compound & symmetry & case & functional & result & measured \\
\hline
TaCuAl & I4mm, no. 107 & - & DFT-r2SCAN & resistivity times mean free path, ρλ (in the basal plane) 9.517 10⁻¹⁶ Ω m²; resistivity times mean free path, ρλ (along c) 38.68 10⁻¹⁶ Ω m² & - \\
CuAgB$_2$S$_4$ & I$\bar{4}$, no. 82 & biaxial ε$_∥$ = -1.2%, (100) plane & r2SCAN+D4 & energy relative to the unstrained cell 2.052 meV/atom; mean in-plane stress, positive in tension -1.842 GPa & - \\
Zr$_3$ON & R$\bar{3}$, no. 148 & - & PBEsol+SOC & density of states within about 0.2 eV of the Fermi level 0.496 states/eV per atom & - \\
ordered Mg$_{0.5}$Zn$_{0.5}$O & R$\bar{3}$m, no. 166 & uniaxial ε_[0001] = +1.6%, ε$_⊥$ = 0 & DFT (LDA) & calculated smallest direct gap 2.528 eV & Mg0.5Zn0.5O (alloy, P63mc): band gap = 4.5 eV (film) \\